DFT results

FeOCl (P2/c), -1% uniaxial strain along [100]
functional: rVV10
volume: 16 Å³/atom
measured: unstrained FeOCl (Pmmn): volume = 16.47 Å³/atom (diffraction)

ordered Cd0.5Zn0.5Se0.5S0.5 (I2_12_12_1)
functional: PBE
volume: 25 Å³/atom

InGaO3 (Cm)
functional: PBEsol
volume: 15 Å³/atom
measured: InGaO3 (P63/mmc): volume = 11.42 Å³/atom (diffraction)

RbLaTiO4 (I4mm), -0.8% biaxial strain in the (100) plane
functional: PBEsol
energy relative to the unstrained cell: 1.031 meV/atom
mean in-plane stress, positive in tension: -1.137 GPa